ZrTe2 (P-3m1): theory against experiment

Formation energy
- expt.: -294.1 kJ/mol, or -1.016 eV/atom (formation enthalpy, powder, 298.15 K, fluorine combustion calorimetry)
- calculated, SevenNet-0 (machine-learned potential): -0.906 eV/atom
- calculated, DFT-PBEsol: -0.89 eV/atom
- calculated, vdW-DF-cx: -0.894 eV/atom
- calculated, optB88-vdW: -0.952 eV/atom
- calculated, DFT (LDA): -0.947 eV/atom
- calculated, r2SCAN+rVV10: -1.059 eV/atom
- calculated, PBE+D3(BJ): -0.887 eV/atom
- calculated, vdW-DF: -0.96 eV/atom
- calculated, vdW-DF3-opt2: -0.894 eV/atom